According to PBEsol, BaIrSiO₆ (P312, trigonal) (-1% [112̄0] uniaxial strain) (remark: doubtful) has a cell volume per atom of 14 A^3/atom.
As measured, V3Ir (Pm-3n) has a volume of 13.70 Å³/atom (diffraction). According to PET-OMat-S (machine-learned potential), A15 V₃Ir has a cell volume per atom of 14 A^3/atom.
According to PBEsol, Ba₂CuZnO₄ (P4/mmm, tetragonal) has a cell volume per atom of 17 A^3/atom.
At the SevenNet-l3i5 (machine-learned potential) level, CaNi₂Ge₂ (I4/mmm, tetragonal) shows a cell volume per atom of 17 A^3/atom.